First-principles data

Calculations on BiNbLi₂O₆ (space group #146) ((0001) in-plane biaxial strain of +2.4%) with DFT (PBE) yield a volume of 12.8 Å³ per atom.
With PET-MAD-S 1.6+D3(BJ) (machine-learned potential), we obtain for NaKSe (space group #129) a bulk modulus of 22 GPa.
Calculations on Zr₂LaKO₆ (space group #121) ((001) in-plane biaxial strain of +1.6%) with HSE06@PBE yield a computed smallest direct gap of 5.407 eV.
With DFT-LDA, we obtain for HgCdSSe (space group #160) (+1.6% [0001] uniaxial strain) a lowest optical phonon at the zone centre (negative if imaginary) of 29.15 cm⁻¹.
With PET-OMat-S (machine-learned potential), we obtain for Ru4IrNi3 (space group Fmm2) (-1% biaxial strain in the (010) plane) an energy relative to the unstrained cell of 3.905 meV/atom and a mean in-plane stress, positive in tension of -4.961 GPa.
Calculations on As₂STe₂ (space group #8) with rev-vdW-DF2 yield a formation energy of -0.02 eV per atom.
Calculations on Cu7Al (space group R-3m) (-2.4% biaxial strain in the (11-20) plane) with DFT (PBEsol) yield a lattice constant c of 47.98 Å, a density of 8.474 g/cm³, a mean distance to the nearest neighbour of 2.466 Å, a shortest distance from Cu to its first shell of neighbours of 2.456 Å, a longest distance from Cu to its first shell of neighbours of 2.650 Å and a strain normal to the (11-20) plane of 2.667 %.
Calculations on GaCrP (space group P-62m) (+0.8% uniaxial strain along [1-100]) with RPBE yield a computed band gap of 0.00 eV.
With SevenNet-0+D3(BJ) (machine-learned potential), we obtain for SnHfSr₂O₆ (space group #87) (remark: without LO-TO splitting) a highest zone-center phonon frequency of 770 cm⁻¹.
Calculations on Ga6SbBi5 (space group Cm) with PET-MAD-S 1.6 (machine-learned potential) yield a lowest optical phonon at the zone centre (negative if imaginary) of 36.62 cm⁻¹.
Calculations on an ultrathin sheet of CoCl₂ (cobalt dichloride) (uniaxial Δa/a0 = +4% at fixed transverse dimensions, with a the shortest lattice vector) with LDA (VWN)+U yield a net magnetic moment of 1.00 μB per atom.
Calculations on Re₅As₄ (space group #87) with SCAN (remark: doubtful: it includes the strain energy of another functional's geometry) yield a formation energy of 0.13 eV per atom.
Calculations on MgCaAsI (space group #25) with DFT (PBEsol) yield a mean electron effective mass of 0.20 electron masses.
With DFT (PBEsol), we obtain for Ni₂Co₄Ru (space group #8) (+1.6% (010) biaxial strain, out-of-plane dimension fixed) a density of states within about 0.2 eV of the Fermi level of 1.309 states/eV per atom, a spin polarisation near the Fermi level of -35.25 %, a largest spin moment on one atom of 1.659 μB and a mean in-plane stress, positive in tension of 7.856 GPa.
With DFT (PBEsol), we obtain for GeHf₅N₈ (space group #166) a computed smallest direct gap of 0.814 eV.
Calculations on Pb₄C₃Ge (space group #215) with DFT (PBE) yield a density of states within about 0.2 eV of the Fermi level of 0.204 states/eV per atom, a shear modulus (Hill average) of 31.73 GPa, a Young's modulus (Hill average) of 81.18 GPa, an elastic constant C11 of 91.65 GPa, an elastic constant C12 of 46.18 GPa and an elastic constant C44 of 39.67 GPa.
Calculations on Zn₂ScKF₈ (space group #8) with DFT (PBE) yield a formation energy of -2.84 eV per atom.
With CHGNet 0.3.0 (machine-learned potential), we obtain for Os₂ZrMgC₄ (space group #99) ((110) in-plane biaxial strain of -2%) a volume of 12.0 Å³ per atom.
Calculations on CaF₂ (calcium fluoride) (space group #225) with PET-OMAD-S (machine-learned potential) (remark: without LO-TO splitting) yield a highest zone-center phonon frequency of 317 cm⁻¹. Experiment gives CaF2 (Fm-3m) a highest zone-centre phonon of 320 cm⁻¹ (fluorite, Raman spectroscopy).
With GFN1-xTB (tight binding), we obtain for Ga₃In₂N₅ (space group #160) a lowest optical phonon at the zone centre (negative if imaginary) of 48.48 cm⁻¹.
With DFT (PBE), we obtain for WMoS4 (space group P-6m2) a computed smallest direct gap of 1.549 eV. Experiment gives WMoS4 (alloy, P63/mmc) a smallest direct gap of 1.85 eV (photoluminescence).
With DFT (PBEsol), we obtain for GeSiO₄ (space group #5) (4 GPa) a lattice constant a of 4.651 Å, a lattice constant b of 8.735 Å, a lattice constant c of 8.019 Å, a density of 3.359 g/cm³ and a mean distance to the nearest neighbour of 1.644 Å.
With DFT (PBE), we obtain for beta-FeB (space group Pnma) a volume of 8.0 Å³ per atom. When it is measured, the volume is 8.23 Å³/atom (300 K, diffraction).
Calculations on TiMoGe2 (space group P-6m2) with r2SCAN meta-GGA yield a lattice constant a of 3.042 Å, a lattice constant c of 7.944 Å, a density of 7.541 g/cm³, a mean distance to the nearest neighbour of 2.631 Å, a shortest distance from Ge to its first shell of neighbours of 2.611 Å and a longest distance from Ge to its first shell of neighbours of 3.042 Å.
With optB88-vdW, we obtain for Hf₂S₂TeSe (space group #156) a volume of 25.0 Å³ per atom.
With PBE+D3(BJ), we obtain for LaLuTe₆ (space group #38) (-2.4% [100] uniaxial strain) a computed band gap of 0.00 eV.
With DFT (PBE), we obtain for Al₂GaAs₃ (space group #119) ((001) in-plane biaxial strain of +2%) (remark: doubtful) a static dielectric constant of 13.8.
With SevenNet-l3i5+D3(BJ) (machine-learned potential), we obtain for Ga₃In₄As₇ (space group #160) ((0001) in-plane biaxial strain of -3%) an energy relative to the unstrained cell of 15.71 meV/atom and a mean in-plane stress, positive in tension of -3.266 GPa.
Calculations on a sheet of PtS2 with DFT-LDA (remark: without LO-TO splitting) yield a highest zone-center phonon frequency of 345 cm⁻¹.
Calculations on RuCoNi2Al4 (space group R-3m) with DFT (PBE) yield a lattice constant a of 4.121 Å, a lattice constant c of 20.26 Å, a density of 6.444 g/cm³, a mean distance to the nearest neighbour of 2.495 Å, a shortest distance from Ru to its first shell of neighbours of 2.540 Å and a longest distance from Ru to its first shell of neighbours of 2.570 Å.
With rev-vdW-DF2, we obtain for HfMoS2Te2 (space group P3m1) (-1.6% biaxial strain in the (0001) plane) a computed band gap of 0.00 eV.
With PET-MAD-S 1.6 (machine-learned potential), we obtain for hcp gold (remark: without LO-TO splitting) a highest zone-center phonon frequency of 129 cm⁻¹.